Simulation summary

## delafossite CuInO2 in R-3m, (11-20) surface, 6.7 Å film
vdW-DF-cx results
electron affinity χ: 4.49 eV

## AlInO3 in R3
DFT (PBEsol) results
Voigt–Reuss–Hill shear modulus: 86.00 GPa
E_VRH: 219.4 GPa
elastic modulus C11: 349.3 GPa
elastic modulus C12: 136.3 GPa
elastic modulus C13: 72.71 GPa
elastic modulus C33: 246.2 GPa

## tetragonal LiH2N
DFT (PBEsol) results
unit cell dimension a: 4.904 Å
c: 10.24 Å
measured: a = 5.037, c = 10.278 Å

## NiPtGeSi in P21/m
MACE-MPA-0 (machine-learned potential) results
heat of formation: -0.49 eV atom⁻¹

## ordered Zn0.75Cd0.25O in Pm-3m
DFT (PBEsol) results
heat of formation: -1.21 eV atom⁻¹

## Li (001) surface in Fm-3m, d_slab = 8.6 Å
DFT (r2SCAN) results
electron work function: 3.10 eV
measured: Li (phase not stated): work function = 2.9 eV (polycrystal, flagged as not well substantiated, field emission)

## BN in Fmm2, sheet, 1 layer
HSE06@PBE results
electron affinity χ: 0.99 eV
measured: BN (cubic, F-43m): electron affinity = -0.3 eV

## HfTiO4 in P21, (001) surface, 5.1 Å film
DFT (PBEsol) results
mean nearest-neighbour (NN) spacing: 1.886 Å
extent of the slab's atomic coordinates along the surface normal: 4.253 Å
minimum nearest-neighbour distance: 1.851 Å

## ordered Ga0.75Al0.25P0.25As0.75 in Cm
rSCAN results
computed VBM–CBM gap: 1.43 eV

## Mo4Ta in R-3m
DFT (PBEsol) results
atomic volume: 15.7 A^3/atom

## 6H-ZnS (10-10) surface, d_slab = 4.3 Å
HSE06@PBE results
electron affinity χ: 3.73 eV
measured: ZnS (cubic, F-43m): electron affinity = 3.9 eV (298 K)

## ordered Ga0.5Al0.5N (110) surface in P4/mmm, d_slab = 8.3 Å
DFT (PBEsol) results
electron affinity χ: 3.42 eV

## Zn2MgO3 (010) surface in Imm2, d_slab = 14.7 Å
SevenNet-l3i5+D3(BJ) (machine-learned potential) results
surface energy per unit area: 1.21 J/m²

## Nb in Im-3m, (111) surface, 8.6 Å film
PET-OMAD-S (machine-learned potential) results
surface energy per unit area: 2.40 J/m²
measured: Nb (Im-3m): mean surface energy = 2.1 J/m² (high temperature, printed temperature unit doubtful)

## rutile TiO2 (110) surface in P42/mnm, d_slab = 16.2 Å
r2SCANh results
computed smallest direct gap: 2.860 eV
measured: bulk TiO2 (rutile, P42/mnm): smallest direct gap = 3.2 eV

## WNbS4 in Pm
PET-OMat-S (machine-learned potential) results
remark: doubtful: it includes the strain energy of another functional's geometry
heat of formation: -0.91 eV atom⁻¹

## hexagonal CdTe
DFT (r2SCAN) results
atomic volume: 35.3 A^3/atom
measured: CdTe (F-43m): volume = 34.01 Å³/atom (diffraction)

## Cu2SrGe2 in I4/mmm
DFT (PBE) results
remark: doubtful: it includes the strain energy of another functional's geometry
heat of formation: -0.37 eV atom⁻¹

## AlSc2N3 (001) surface in Immm, d_slab = 13.9 Å
DFT (PBE) results
mean nearest-neighbour (NN) spacing: 2.107 Å
extent of the slab's atomic coordinates along the surface normal: 12.08 Å
minimum nearest-neighbour distance: 1.978 Å

## MgZnSnO4 in Imma
DFT-LDA results
remark: doubtful
direction-averaged hole mass mh (harmonic mean): 2.148 m0

## Mo3TlTe3 in P63/m, neutral Te-on-Tl antisite, 28-atom cell
DFT (PBEsol) results
mean outward NN displacement Δr around the defect: -0.024 Å
largest host-atom relaxation distance: 0.118 Å

## ordered In0.5Ga0.5S (100) surface in Pmn21, d_slab = 9.4 Å
HSE06@PBE results
valence band maximum below the vacuum level: 6.25 eV

## MgCuAl2 in Cmcm
DFT (PBEsol) results
DOS near EF (about ±0.4 eV): 0.264 states/eV per atom

## ordered Hf0.25Ti0.25Zr0.5O2 in P-42m
DFT (PBEsol) results
remark: doubtful: the cell and its end members may not have kept one structure
enthalpy of mixing ΔH_mix from the Pban end members HfZrO4 and TiZrO4: -8.701 meV/atom